Simulation summary

CaCuP (P63/mmc), +1% biaxial strain in the (0001) plane, other dimensions held; optB88-vdW; density of states within about 0.2 eV of the Fermi level 0.123 states/eV per atom
orthorhombic NbSiCSn (Pmm2); r2SCAN; density of states within about 0.2 eV of the Fermi level 0.567 states/eV per atom; mean Fermi velocity 3.654 10⁵ m/s
tetragonal Ga2Al2NSb3 (P-4m2); PBE; density of states within about 0.2 eV of the Fermi level 0.210 states/eV per atom
hexagonal AgAl7 (P-6m2); LDA; density of states within about 0.2 eV of the Fermi level 0.396 states/eV per atom
trigonal ReSSe (P-3m1); PBE; density of states within about 0.2 eV of the Fermi level 0.631 states/eV per atom
ThCr2Si2-type LaCo2P2 (I4/mmm); vdW-DF-C09; density of states within about 0.2 eV of the Fermi level 0.721 states/eV per atom; spin polarisation near the Fermi level 32.34 %; largest spin moment on one atom 0.474 μB; vs lab value: ordered moment 0.4 μB (tetragonal, for Co)
beta-lithium aluminide; r2SCAN; density of states within about 0.2 eV of the Fermi level 0.154 states/eV per atom; mean Fermi velocity 5.254 10⁵ m/s
NiAs-type CrSe (P63/mmc); PBEsol (remark: not the ground state); density of states within about 0.2 eV of the Fermi level 0.582 states/eV per atom; spin polarisation near the Fermi level 37.79 %; largest spin moment on one atom 3.445 μB; vs lab value: ordered moment 2.9 μB (powder, for Cr, in the basal plane, neutron diffraction)
tetragonal Li3AuBr4 (I4/mmm); PBE; density of states within about 0.2 eV of the Fermi level 0.087 states/eV per atom
trigonal Ge2Ga2Te5 (P-3m1), (0001) biaxial strain, ε = +0.8%; rSCAN (remark: doubtful); density of states within about 0.2 eV of the Fermi level 0.334 states/eV per atom
rhombohedral SnGe (R-3m), [11-20] axis strained by +2.25%, remaining dimensions unchanged; PBE+SOC; density of states within about 0.2 eV of the Fermi level 0.051 states/eV per atom
Hf2V (P-3m1), -1% biaxial strain in the (0001) plane; PW91; density of states within about 0.2 eV of the Fermi level 1.032 states/eV per atom
hexagonal TiNbAlC (P-6m2), (0001) biaxial strain, ε = +1%; PW91; density of states within about 0.2 eV of the Fermi level 0.363 states/eV per atom
hexagonal TaCrMo2N4 (P-6m2), [11-20] axis strained by -2.25%, remaining dimensions unchanged; PBEsol; density of states within about 0.2 eV of the Fermi level 0.445 states/eV per atom; energy relative to the unstrained cell 9.890 meV/atom; uniaxial stress, positive in tension -15.01 GPa
hexagonal MoReTe4 (P-6m2), pressure: 3 GPa; PBE+D3(BJ); density of states within about 0.2 eV of the Fermi level 0.579 states/eV per atom; largest spin moment on one atom 0.000 μB
MoReS3Se, 2D sheet, isotropic in-plane strain of -0.5%; PBEsol; density of states within about 0.2 eV of the Fermi level 0.531 states/eV per atom; energy relative to the unstrained cell 0.549 meV/atom; mean in-plane stress, positive in tension -0.644 N/m